DFT results

At the DFT-r2SCAN level, Al9Sb8N (P1) shows a minimum site-exchange energy of two unlike atoms of 1.96 eV.
At the DFT-r2SCAN level, ilmenite sodium bismuthate (R-3) shows a mean atomic volume of 14.3 Å³ per atom. Experiment gives it a volume of 14.31 Å³/atom (diffraction).
According to DFT-r2SCAN, HgPt7Ca2P3 (I-4m2) has a density ρ of 12.92 g/cm3, an energy above the convex hull of competing phases of 14 meV per atom, an atomisation energy per atom of 5.04 eV/atom and a density of states at the Fermi level of 0.33 per eV per atom.
According to DFT-r2SCAN, SnMg7Ag24F48 (P-1) has a modulus of rigidity (G) of 15 GPa and a Young's modulus of 41 GPa.
According to DFT-r2SCAN, Zr4PS5 (C2/m) has a B0 of 76 GPa.
According to r2SCAN+rVV10, the (210) surface of Pb3Ge (P-4m2) has a surface energy γ of 0.35 J/m^2.
According to r2SCAN+rVV10, Pt2Ca3 (R-3) has a ΔHf of -0.88 eV/atom.
At the r2SCAN+U level, o-thulium manganite shows a ΔHf of -3.10 eV/atom.